Computed values

formula, symmetry, method, result, experiment
metacinnabar (mercuric sulfide), -, HSE06 with spin-orbit coupling, HSE06 band gap including spin-orbit coupling 0.34 eV; HSE06 valence-band split-off energy 0.054 eV; VBM spin splitting (HSE06) 0.000 meV; coefficient of the k-linear term in the valence-band-edge spin splitting calculated with HSE06 0.01 eV Å; Rashba character of the spin texture around the valence band maximum in HSE06 0.00 %; CBM spin splitting (HSE06) 0.000 meV, "HgS (F-43m): optical gap = 0.54 eV (film, absorption edge from transmission and reflection)"
ordered CdTe0.75Se0.25, "Pmm2, no. 25", HSE06 with spin-orbit coupling, HSE06 band gap including spin-orbit coupling 1.15 eV; VBM spin splitting (HSE06) 0.000 meV; coefficient of the k-linear term in the valence-band-edge spin splitting calculated with HSE06 0.05 eV Å; Rashba character of the spin texture around the valence band maximum in HSE06 1 %; HSE06 share of the spin texture along one axis near the VBM 58 %; overall uniaxial spin fraction at the valence band maximum in HSE06 58 %, -
AgMg2GaTe4, "I-42m, no. 121", HSE06 with spin-orbit coupling, HSE06 band gap including spin-orbit coupling 1.94 eV; HSE06 valence-band split-off energy 0.815 eV; VBM spin splitting (HSE06) 6 meV; coefficient of the k-linear term in the valence-band-edge spin splitting calculated with HSE06 0.23 eV Å; Rashba character of the spin texture around the valence band maximum in HSE06 0.00 %; HSE06 share of the spin texture along one axis near the VBM 50 %, -
Cd3Te2Se, "Cc, no. 9", HSE06 with spin-orbit coupling, HSE06 band gap including spin-orbit coupling 1.23 eV; VBM spin splitting (HSE06) 0.000 meV; coefficient of the k-linear term in the valence-band-edge spin splitting calculated with HSE06 0.04 eV Å; Rashba character of the spin texture around the valence band maximum in HSE06 0.00 %; CBM spin splitting (HSE06) 0.000 meV; HSE06 k-linear spin-splitting coefficient at the CBM 0.01 eV Å, -
HgGa4Sb4Te, "R3m, no. 160", HSE06 with spin-orbit coupling, HSE06 band gap including spin-orbit coupling 0.30 eV; VBM spin splitting (HSE06) 0.000 meV; coefficient of the k-linear term in the valence-band-edge spin splitting calculated with HSE06 0.05 eV Å; Rashba character of the spin texture around the valence band maximum in HSE06 0.00 %; CBM spin splitting (HSE06) 0.000 meV; HSE06 k-linear spin-splitting coefficient at the CBM 0.54 eV Å, -
luzonite-type In0.25Ga0.75As, -, HSE06 with spin-orbit coupling, HSE06 band gap including spin-orbit coupling 0.88 eV; HSE06 valence-band split-off energy 0.381 eV; VBM spin splitting (HSE06) 0.000 meV; CBM spin splitting (HSE06) 0.000 meV; HSE06 k-linear spin-splitting coefficient at the CBM 0.00 eV Å; Rashba contribution to the spin texture at the conduction band edge (HSE06) 0.00 %, "In0.25Ga0.75As (alloy, F-43m): band gap = 1.18 eV (film, strained on GaAs, optical measurement)"
Ag2CdSnTe3S, "Cm, no. 8", HSE06 with spin-orbit coupling, HSE06 band gap including spin-orbit coupling 0.53 eV; VBM spin splitting (HSE06) 64 meV; coefficient of the k-linear term in the valence-band-edge spin splitting calculated with HSE06 1.06 eV Å; Rashba character of the spin texture around the valence band maximum in HSE06 91 %; HSE06 share of the spin texture along one axis near the VBM 62 %; overall uniaxial spin fraction at the valence band maximum in HSE06 59 %, -
ZnIn2SnAs4, "I-42m, no. 121", HSE06 with spin-orbit coupling, HSE06 band gap including spin-orbit coupling 0.43 eV; HSE06 valence-band split-off energy 0.380 eV; VBM spin splitting (HSE06) 0.000 meV; coefficient of the k-linear term in the valence-band-edge spin splitting calculated with HSE06 0.08 eV Å; Rashba character of the spin texture around the valence band maximum in HSE06 0.00 %; CBM spin splitting (HSE06) 0.000 meV, -
Ga4As3P, P-43m, HSE06 with spin-orbit coupling, HSE06 band gap including spin-orbit coupling 1.63 eV; HSE06 valence-band split-off energy 0.307 eV; VBM spin splitting (HSE06) 0.000 meV; CBM spin splitting (HSE06) 0.000 meV; HSE06 k-linear spin-splitting coefficient at the CBM 0.00 eV Å; Rashba contribution to the spin texture at the conduction band edge (HSE06) 0.00 %, "Ga4As3P (alloy, F-43m): band gap = 1.72 eV (film, photoluminescence)"
Al31C16SbSe8S8, "P1, no. 1", HSE06 with spin-orbit coupling, HSE06 band gap including spin-orbit coupling 1.03 eV; VBM spin splitting (HSE06) 0.000 meV; CBM spin splitting (HSE06) 0.000 meV; HSE06 k-linear spin-splitting coefficient at the CBM 0.01 eV Å; Rashba contribution to the spin texture at the conduction band edge (HSE06) 0.00 %; valley splitting at the valence band maximum (HSE06) 0.000 meV, -